compound & space group & system & method & remark & volume [Å³/atom] & experimental value \\
\hline
TaWTe8 & P422 & -1.5% uniaxial strain along [001] & DFT (PBE) & - & 29.8 & - \\
Ta$_{6}$Ni$_{16}$Si$_{7}$ G phase & - & - & DFT (PBE) & - & 12.2 & - \\
SnSi2CGe2 & Imm2 & -1.2% biaxial strain in the (010) plane & PET-OMAD-S (machine-learned potential) & - & 18.6 & - \\
orthorhombic MgZnO$_{2}$ & Pmn2$_{1}$, orthorhombic & uniaxially strained by -2% along [010] & rigid-ion Morse (force field) & - & 11.8 & - \\
α-BeSO$_{4}$ & - & uniaxially strained by -3% along [110] & PBE+D3(BJ) & - & 11.4 & unstrained BeSO4 (I-4): volume 11.59 Å³/atom (diffraction) \\
monoclinic HfZr$_{3}$C$_{4}$ & C2/m, monoclinic & under biaxial strain of -1.5% in the (010) plane & SevenNet-l3i5 (machine-learned potential) & - & 12.8 & - \\
tetragonal YAg$_{2}$ & I4/mmm, tetragonal & - & DFT (r2SCAN) & - & 21.2 & - \\
tetragonal BaEuV$_{2}$O$_{6}$ & P4/mmm, tetragonal & - & PET-OMat-S (machine-learned potential) & - & 12.4 & - \\
orthorhombic WTiSi$_{2}$ & Pmm2, orthorhombic & - & DFT (PBEsol) & - & 14.4 & - \\
SnGeSSe & Pmc21 & - & r²SCAN+rVV10 & - & 24.1 & - \\
orthorhombic TaVO$_{5}$ & Cmmm, orthorhombic & - & DFT (PBEsol) & - & 17.1 & TaVO5 (Pnma): volume 16.19 Å³/atom (diffraction) \\
monoclinic LiMnO$_{2}$ & P2/c, monoclinic & 6 GPa & CHGNet 0.3.0 (machine-learned potential) & - & 9.0 & LiMnO2 (Pmmn) at ambient pressure: volume 9.17 Å³/atom (diffraction) \\
orthorhombic AlGa$_{2}$P$_{2}$As & Imm2, orthorhombic & - & DFT (LDA) & - & 20.7 & - \\
orthorhombic TaNbN$_{2}$ & Imm2, orthorhombic & under biaxial strain of -3% in the (001) plane & DFT (LDA) & - & 10.0 & - \\
elpasolite Cs2LiYCl6 & Fm-3m & - & DFT (r2SCAN) & - & 28.8 & volume 28.82 Å³/atom (diffraction) \\
rhombohedral AgAuCl$_{2}$ & R$\bar{3}$m, rhombohedral & - & PET-OMat-S (machine-learned potential) & doubtful: it relaxed to a cell whose proportions differ from the given one's by over 8% & 22.0 & - \\
monoclinic SnSi$_{5}$N$_{8}$ & Pm, monoclinic & - & PET-OMat-S+D3(BJ) (machine-learned potential) & - & 11.3 & - \\
CoTiSn & P63/mmc & +1.5% biaxial strain in the (10-10) plane & PET-OMAD-S (machine-learned potential) & - & 15.3 & unstrained CoTiSn (F-43m): volume 18.08 Å³/atom (diffraction) \\
tetragonal Cs$_{2}$CoF$_{4}$ & I4/mmm, tetragonal & - & PBE+U & - & 19.8 & - \\
tetragonal NbVO$_{4}$ & I4$_{1}$md, tetragonal & - & SevenNet-0 (machine-learned potential) & - & 11.7 & - \\
α-Sn & Fd$\bar{3}$m, cubic & - & SevenNet-0 (machine-learned potential) & - & 36.6 & volume 34.19 Å³/atom (diffraction) \\
cubic Ca$_{2}$FeCoO$_{6}$ & Fm$\bar{3}$m, cubic & - & DFT (LDA) & - & 9.9 & - \\
tetragonal Rb$_{3}$Na$_{2}$Br$_{5}$ & I4/mmm, tetragonal & 4 GPa & DFT (PBE) & - & 31.0 & - \\
orthorhombic InAlPSb & Pmm2, orthorhombic & - & LAK & - & 28.4 & - \\